Computed values

SevenNet-0 (machine-learned potential) run on KTlSnF6 (P3m1) finished: C44 = 7.60 GPa, Poisson's ratio (Voigt–Reuss–Hill average) = 0.334, isotropic aggregate VP = 2.662 km/s, isotropic aggregate VS = 1.329 km/s, elastic Debye temperature θD = 171.2 K
SevenNet-0 (machine-learned potential) run on Bi1 Pb1 (P4/mmm) finished: C44 = 6.66 GPa, Poisson's ratio (Voigt–Reuss–Hill average) = 0.445, isotropic aggregate VP = 2.202 km/s, isotropic aggregate VS = 0.696 km/s, elastic Debye temperature θD = 74.33 K
PET-MAD-S 1.6 (machine-learned potential) run on ordered Sn0.1Si0.9 (I-4m2) finished: C44 = 61.06 GPa
PET-OMat-S (machine-learned potential) run on Bi2 Fe1 O6 Ru1 (R3) finished: C44 = 36.44 GPa
EAM (force field) run on Al2 Cu2 Ni1 (R3m) (remark: doubtful: it relaxed to a cell whose proportions differ from the given one's by over 8%) finished: C44 = 23.39 GPa, Poisson's ratio (Voigt–Reuss–Hill average) = 0.358, isotropic aggregate VP = 4.386 km/s, isotropic aggregate VS = 2.062 km/s, elastic Debye temperature θD = 288.9 K
PBE run on Ir finished: C44 = 254.1 GPa [expt.: C44 = 262 GPa (fcc)]
PBE run on Al1 Sb1 (R-3m) finished: C44 = -2.00 GPa
PET-OMAD-S+D3(BJ) (machine-learned potential) run on In4 S2 Se1 Te1 (P3m1) finished: C44 = 13.04 GPa
r2SCAN run on Hf (Fm-3m) finished: C44 = 72.43 GPa
PET-OMAD-S (machine-learned potential) run on ordered Sc0.8In0.2N (R-3m) finished: C44 = 110.1 GPa
MACE-MPA-0 (machine-learned potential) run on Al1 Mo2 Ta1 W4 (P4/mmm) finished: C44 = 91.22 GPa, Poisson's ratio (Voigt–Reuss–Hill average) = 0.353, isotropic aggregate VP = 5.292 km/s, isotropic aggregate VS = 2.522 km/s, elastic Debye temperature θD = 335.1 K
SevenNet-l3i5 (machine-learned potential) run on AlVSi2S2 (P4mm) finished: C44 = 15.33 GPa, Poisson's ratio (Voigt–Reuss–Hill average) = 0.317, isotropic aggregate VP = 6.088 km/s, isotropic aggregate VS = 3.151 km/s, elastic Debye temperature θD = 429.4 K
MACE-MPA-0 (machine-learned potential) run on ordered Mg0.8Cd0.2Te (R3m) finished: C44 = 10.04 GPa, Poisson's ratio (Voigt–Reuss–Hill average) = 0.347, isotropic aggregate VP = 3.503 km/s, isotropic aggregate VS = 1.697 km/s, elastic Debye temperature θD = 174.0 K
PBE run on As1 In3 Sb2 (P3m1) finished: C44 = 18.15 GPa, Poisson's ratio (Voigt–Reuss–Hill average) = 0.285, isotropic aggregate VP = 3.508 km/s, isotropic aggregate VS = 1.922 km/s, elastic Debye temperature θD = 196.6 K
MACE-MPA-0 (machine-learned potential) run on ordered Ge0.875Si0.125 (P3m1) finished: C44 = 39.76 GPa
PBEsol run on Co2 P1 (Fm-3m) finished: C44 = 96.52 GPa, Poisson's ratio (Voigt–Reuss–Hill average) = 0.291, isotropic aggregate VP = 7.391 km/s, isotropic aggregate VS = 4.011 km/s, elastic Debye temperature θD = 598.6 K
PET-OMAD-S (machine-learned potential) run on chalcopyrite CuGaTe2 (I-42d), on the lattice of CuAlTe2 finished: C44 = 30.84 GPa, Poisson's ratio (Voigt–Reuss–Hill average) = 0.313, isotropic aggregate VP = 3.716 km/s, isotropic aggregate VS = 1.938 km/s, elastic Debye temperature θD = 215.2 K [expt.: unstrained CuGaTe2 (I-42d): longitudinal speed of sound = 3.985 km/s (polycrystal, ultrasonic pulse-echo), transverse speed of sound = 2.115 km/s (polycrystal, ultrasonic pulse-echo); unstrained CuGaTe2 (chalcopyrite, I-42d): Debye temperature = 183 K]
GFN1-xTB (tight binding) run on Al3 As2 P1 (P3m1) finished: C44 = 26.51 GPa, Poisson's ratio (Voigt–Reuss–Hill average) = 0.303, Vickers hardness (empirical model) = 4.692 GPa, isotropic aggregate VP = 5.710 km/s, isotropic aggregate VS = 3.038 km/s, elastic Debye temperature θD = 363.3 K
Stillinger-Weber (force field) run on Hg2ZnTe3 (I-4m2) finished: C44 = 17.68 GPa, Poisson's ratio (Voigt–Reuss–Hill average) = 0.344, isotropic aggregate VP = 3.006 km/s, isotropic aggregate VS = 1.465 km/s, elastic Debye temperature θD = 154.6 K
GFN1-xTB (tight binding) run on Ga2PAs (P-4m2) finished: C44 = 35.79 GPa, Poisson's ratio (Voigt–Reuss–Hill average) = 0.298, Vickers hardness (empirical model) = 4.456 GPa, isotropic aggregate VP = 4.839 km/s, isotropic aggregate VS = 2.595 km/s, elastic Debye temperature θD = 302.3 K
PBEsol run on Ag3 As1 Ca3 P2 (P-6) (remark: doubtful) finished: C44 = 52.42 GPa, Poisson's ratio (Voigt–Reuss–Hill average) = 0.242, isotropic aggregate VP = 5.133 km/s, isotropic aggregate VS = 2.993 km/s, elastic Debye temperature θD = 366.1 K
PBE run on Ga1 In2 P3 (P3m1), on the lattice of In2GaAs3 (remark: doubtful) finished: C44 = 27.56 GPa, Poisson's ratio (Voigt–Reuss–Hill average) = 0.175, isotropic aggregate VP = 4.288 km/s, isotropic aggregate VS = 2.691 km/s, elastic Debye temperature θD = 291.5 K
PET-MAD-S 1.6 (machine-learned potential) run on Mg1 S2 Sr1 (R-3m) finished: C44 = 43.10 GPa
PET-MAD-S 1.6+D3(BJ) (machine-learned potential) run on GaAl3As3Sb (R3m) finished: C44 = 32.04 GPa, Poisson's ratio (Voigt–Reuss–Hill average) = 0.264, Vickers hardness (empirical model) = 5.397 GPa, isotropic aggregate VP = 5.104 km/s, isotropic aggregate VS = 2.889 km/s, elastic Debye temperature θD = 331.1 K